First-principles data

Task: estimate the SCAN result for O10SbTa3 (Pm, monoclinic).
Answer: effective mass of electrons 0.60 mₑ

Q: What does DFT-PBEsol give for TaNbSe5 (Amm2)?
A: The density of states within about 0.2 eV of the Fermi energy is 0.581 states/eV per atom.

Task: estimate the SCAN result for wurtzite boron phosphide (P63mc, hexagonal) (+0.5% biaxial strain in the (0001) plane).
Answer: volume per atom 11.7 Å³ per atom
In experiments on unstrained BP (F-43m), the volume is 11.68 Å³/atom (diffraction).

Q: What does PET-OMAD-S (machine-learned potential) give for AlGa3P3Sb (Pmm2, orthorhombic) (on the lattice of Ga3AlAs3Sb)?
A: The bulk elastic modulus is 46 GPa.

Task: estimate the PET-OMAD-S+D3(BJ) (machine-learned potential) result for Hf3O8Zr (Pmm2, orthorhombic) (+2.25% biaxial strain in the (100) plane, other dimensions held).
Answer: energy relative to the unstrained structure 13.19 meV/atom and half-trace of the in-plane stress tensor (compression negative) 8.293 GPa

Q: What does DFT-r2SCAN give for O6Pb2ScTa (P4/mmm, tetragonal) (started as P4/mmm) (remark: doubtful)?
A: The effective mass of electrons is 0.47 mₑ.

Task: estimate the DFT-PBE result for InGaAl2O6 (R3) (-3.6% biaxial strain in the (10-10) plane).
Answer: effective mass of electrons 0.32 mₑ

Task: estimate the PBE+D3(BJ) result for TiSn2S3Se3 (P3m1) (-2.4% uniaxial strain along [1-100], other dimensions held) (remark: doubtful: the cells may differ in a second way, such as a distortion that only some of them made, so their differences needn't come from the stated change).
Answer: energy relative to the unstrained structure 4.987 meV/atom

Q: What does DFT-PBEsol give for C4Si3Ti (P3m1, trigonal)?
A: The unit-cell parameter a is 3.127 Å, the c-axis lattice parameter is 20.76 Å, the crystallographic density Dx is 3.403 g/cm^3 and the ⟨dNN⟩ is 1.912 Å.

Task: estimate the DFT-PBEsol result for HfSiC2 (R3m) (+3% biaxial strain in the (0001) plane).
Answer: half-trace of the in-plane stress tensor (compression negative) 9.169 GPa

Q: What does DFT-PBEsol give for zinc metasilicate (ZnSiO3) (R32, rhombohedral) (-3% uniaxial strain along [0001])?
A: The effective mass of electrons is 0.33 mₑ.

Task: estimate the DFT-PBEsol result for tetragonal lead titanate (P4mm, tetragonal) (+1.6% biaxial strain in the (001) plane).
Answer: volume per atom 12.5 Å³ per atom
Experiment gives unstrained PbTiO3 (P4mm) a volume of 12.62 Å³/atom (298 K, diffraction).

Q: What does DFT-PBE give for LiNbO3-type magnesium titanate (R3c, rhombohedral)?
A: The Debye temperature (elastic) is 682.5 K.
Experiment gives MgTiO3 (R-3) a Debye temperature of 687 K (from elastic constants, from the density and sound velocities measured by Liebermann).

Task: estimate the WC result for a 2D sheet of vanadium ditelluride (VTe2).
Answer: net magnetic moment μ 0.20 Bohr magnetons per atom

Q: What does DFT-PBE give for germanium nitride (Ge3N4) (I-43d, cubic)?
A: The volume per atom is 11.6 Å³ per atom.

Task: estimate the DFT-PBE result for diaspore-type GaHO2.
Answer: effective mass of electrons 0.30 mₑ

Task: estimate the MACE-MPA-0 (machine-learned potential) result for BaSrO2 (P4/mmm).
Answer: lowest zone-centre optic mode frequency (negative when imaginary) 38.68 1/cm

Q: What does PET-OMat-S (machine-learned potential) give for CGe2Pb3 (P3m1, trigonal) (remark: without LO-TO splitting)?
A: The highest optical phonon frequency at Γ is 415 1/cm.

Task: estimate the DFT-PBE result for MoSi4W (P2, monoclinic) (+3% biaxial strain in the (001) plane) (remark: doubtful: it includes the strain energy of another functional's geometry).
Answer: energy relative to the unstrained structure 11.49 meV/atom

Task: estimate the DFT-HSE06 result for NbO8TaY2 (C2, monoclinic) (+1.5% uniaxial strain along [001]).
Answer: computed band gap Eg 5.21 eV

Task: estimate the PBE+D3(BJ) result for MoOS (P4/nmm).
Answer: bulk elastic modulus 85 GPa

Q: What does DFT-PBEsol give for GeSi3Sn2 (Imm2, orthorhombic) (-2% uniaxial strain along [010])?
A: The unit-cell parameter a is 4.121 Å, the lattice constant b is 4.051 Å, the c-axis lattice parameter is 17.71 Å, the crystallographic density Dx is 4.430 g/cm^3, the ⟨dNN⟩ is 2.489 Å and the shortest Si–neighbor distance in the first coordination shell is 2.415 Å.

Task: estimate the DFT-PBEsol result for MoO6Sr2Ti (P4/mmm, tetragonal).
Answer: enthalpy of formation -2.90 eV per atom

Q: What does DFT-PBE give for AuCuSn2 (Imm2, orthorhombic) (-3% biaxial strain in the (100) plane) (remark: doubtful: the k-mesh, or the interpolation on it, may be too coarse)?
A: The density of states within about 0.2 eV of the Fermi energy is 0.353 states/eV per atom.